DFT results

- AlInO₃ (space group No. 12): PBEsol+D3 (remark: doubtful: it includes the strain energy of another functional's geometry) enthalpy of formation -2.35 eV per atom
- Ti₄InC₂P (space group No. 187): HSE06 (remark: doubtful: it includes the strain energy of another functional's geometry) enthalpy of formation -0.98 eV per atom
- Sr2NiCuP2 (space group P-6m2): LDA (remark: doubtful: it includes the strain energy of another functional's geometry) enthalpy of formation -0.89 eV per atom
- PdPt3Au2Zn2 (space group I4mm): PET-OMat-S (machine-learned potential) enthalpy of formation -0.31 eV per atom
- Ca4GeTe2S3 (space group C2): r2SCAN enthalpy of formation -1.73 eV per atom
- PbGe₂Br₆ (space group No. 12), sheet, 1L: r2SCAN+rVV10 enthalpy of formation -0.85 eV per atom
- thallium arsenic selenide (Tl₃AsSe₃) (space group No. 160): MACE-MPA-0 (machine-learned potential) enthalpy of formation -0.33 eV per atom
- Ti₇C₂N₅ (space group No. 166): rSCAN (remark: doubtful: it includes the strain energy of another functional's geometry) enthalpy of formation -1.73 eV per atom
- Rh4BiP3S4 (space group R3): WC (remark: doubtful: it includes the strain energy of another functional's geometry) enthalpy of formation -0.64 eV per atom
- Si₄GeCSn₂ (space group No. 6): LDA (remark: doubtful: it includes the strain energy of another functional's geometry) enthalpy of formation 0.36 eV per atom
- Zr₂RuGa₃ (space group No. 194): HSE06 (remark: doubtful: it includes the strain energy of another functional's geometry) enthalpy of formation -0.70 eV per atom
- MgLu2Ni9 (space group R3m): SevenNet-0 (machine-learned potential) enthalpy of formation -0.41 eV per atom
- CuTaNbSb3 (space group I212121): HSE06 (remark: doubtful: it includes the strain energy of another functional's geometry) enthalpy of formation -0.21 eV per atom
- ordered PbSn₂S₂Te₀.₅Se₀.₅ (space group No. 8): PBEsol enthalpy of formation -0.41 eV per atom
- orthorhombic PtSi (space group Pnma): r2SCAN+SOC (remark: doubtful: it includes the strain energy of another functional's geometry) enthalpy of formation -0.66 eV per atom [observed: formation enthalpy = -120 kJ/mol, or -0.62 eV/atom (298.15 K)]
- InCu₃O₂ (space group No. 72): HSE06 enthalpy of formation -0.46 eV per atom